{"compound": "YN", "system": "(001) film, about 7 Å thick", "method": "LDA", "ionization energy [eV]": 3.59}
{"compound": "lautite (CuAsS)", "space_group": "Pnma", "system": "(100) surface, 16.9 Å film", "method": "LDA", "ionization energy [eV]": 4.56}
{"compound": "HfZrO4", "space_group": "P21/c", "system": "(001) slab, 5.3 Å film", "method": "PBE", "ionization energy [eV]": 6.70}
{"compound": "Al2CS", "space_group": "P3m1", "system": "(11-20) slab, 3.4 Å film", "method": "HSE06@PBE", "ionization energy [eV]": 5.84}
{"compound": "SnZnSi2O6", "space_group": "C2/c", "system": "(001) slab, 5.1 Å film", "method": "PBE0@PBE", "ionization energy [eV]": 7.94}
{"compound": "MgZnSe2", "space_group": "P3m1", "system": "(11-20) slab, 8.2 Å film", "method": "HSE06@PBE", "ionization energy [eV]": 6.70}
{"compound": "La2ScAlO6", "space_group": "R-3", "system": "(11-20) slab, 5.6 Å film", "method": "PBE", "ionization energy [eV]": 5.70}
{"compound": "Sr2FeH6", "space_group": "Fm-3m", "system": "(111) slab, 4.3 Å film", "method": "PBE", "remark": "doubtful", "ionization energy [eV]": 2.29}
{"compound": "antifluorite Rb2Se", "system": "(110) slab, 17.2 Å film", "method": "r2SCAN+D3(BJ)-ATM", "ionization energy [eV]": 3.48}
{"compound": "monoclinic NaOH", "system": "(010) slab, 8.4 Å film", "method": "HSE06@PBE", "ionization energy [eV]": 5.68}
{"compound": "Al8Te4SeS3", "system": "sheet", "method": "HSE06@PBE", "remark": "doubtful", "ionization energy [eV]": 5.44}
{"compound": "AuHO2", "space_group": "Pmn21", "system": "sheet, 1 layer", "method": "HSE06@PBE", "remark": "doubtful", "ionization energy [eV]": 7.67}
{"compound": "alpha-Ga2O3", "system": "(0001) slab, 6.7 Å film", "method": "PBEsol", "ionization energy [eV]": 7.23}
{"compound": "CrTaO4", "space_group": "Cmmm", "system": "(010) slab, 6.6 Å film", "method": "PBEsol", "ionization energy [eV]": 5.00}
{"compound": "ZrPCl", "space_group": "P3m1", "system": "sheet, 3 layers", "method": "PBE+D3(BJ)", "remark": "doubtful", "ionization energy [eV]": 4.46}
{"compound": "Y2OTe2", "space_group": "P-6m2", "system": "(11-20) slab, 4.0 Å film", "method": "r²SCAN", "ionization energy [eV]": 4.38}
{"compound": "Ga4AlP5", "space_group": "R3m", "system": "(11-20) slab, 3.8 Å film", "method": "PBEsol", "ionization energy [eV]": 5.66}
{"compound": "In2NP", "space_group": "Pmc21", "system": "(110) slab, 13.3 Å film", "method": "PBEsol", "ionization energy [eV]": 5.23}
{"compound": "w-BN", "space_group": "P63mc", "system": "(11-20) slab, 7.6 Å film", "method": "PBEsol", "ionization energy [eV]": 6.67}
{"compound": "Sb2S3", "space_group": "R-3m", "system": "sheet, 3 layers", "method": "r2SCAN+D4", "ionization energy [eV]": 5.57}
{"compound": "GeS", "space_group": "R3m", "system": "(11-20) slab, 15.0 Å film", "measured": "GeS (orthorhombic (GeS-type, Pnma)): ionisation energy = 5.7 eV (photoemission)", "method": "PBE", "ionization energy [eV]": 5.09}
{"compound": "WMoS4", "space_group": "C2/m", "system": "sheet, 2 layers", "method": "LDA", "ionization energy [eV]": 5.59}
{"compound": "InAl2AsSb2", "space_group": "I-4m2", "system": "(100) slab, 8.6 Å film", "method": "LDA", "ionization energy [eV]": 4.89}
{"compound": "zinc-blende ZnS", "space_group": "F-43m", "system": "(110) surface, 7.7 Å film", "measured": "ionisation energy = 7.5 eV ((110) face, photoemission)", "method": "HSE06@PBE", "ionization energy [eV]": 6.93}